{"formula": "orthorhombic As1 P1 Sn1 Zn1", "sg": "No. 24", "xc": "evGW@r2SCAN", "calculated smallest direct gap [eV]": 1.175}
{"formula": "trigonal Pd3 S8 Sb2", "sg": "No. 164", "xc": "HSE06+D3(BJ)", "calculated smallest direct gap [eV]": 1.924, "hole mass (harmonic mean over directions) [m_e]": 1.548}
{"formula": "PCl5", "sg": "P21/c", "xc": "LC-ωPBE", "calculated smallest direct gap [eV]": 9.649}
{"formula": "trigonal Cd1 S5 Se3 Zn7", "sg": "No. 156", "xc": "r2SCAN0", "calculated smallest direct gap [eV]": 3.369}
{"formula": "Sc2TiO5", "sg": "Cmcm", "case": "+2.4% biaxial strain in the (001) plane", "xc": "r²SCAN", "calculated smallest direct gap [eV]": 3.556}
{"formula": "hexagonal dilithium peroxide", "case": "uniaxial [1-100] strain of -0.75%", "lab value": "unstrained LiO (P63/mmc): optical gap 3.0 eV (powder, 295 K, UV/Vis diffuse reflectance)", "xc": "AM05", "calculated smallest direct gap [eV]": 2.313}
{"formula": "monoclinic Ge1 S1 Sn1 Te1", "sg": "No. 6", "case": "uniaxial [010] strain of -3%", "xc": "r2SCAN0", "calculated smallest direct gap [eV]": 1.896}
{"formula": "triclinic C23H12F3NO6Te4", "sg": "No. 2", "xc": "HSE06+D3(BJ)", "calculated smallest direct gap [eV]": 1.554, "hole mass (harmonic mean over directions) [m_e]": 1.927}
{"formula": "monoclinic F5 Lu1 Mg1", "sg": "No. 15", "xc": "r²SCAN", "calculated smallest direct gap [eV]": 7.335}
{"formula": "triclinic Al1 Cd1 Ga1 S1 Se2 Te1", "sg": "No. 1", "case": "at the lattice parameters of MgGaAlSe2TeS", "xc": "TPSSh", "calculated smallest direct gap [eV]": 2.275}
{"formula": "monoclinic C13H6Cl2N3O2", "sg": "No. 14", "xc": "HSE06+D3", "calculated smallest direct gap [eV]": 1.185}
{"formula": "tetragonal Au1 Li1 O4 Sr2", "sg": "No. 123", "xc": "MS-PBEl", "calculated smallest direct gap [eV]": 1.697}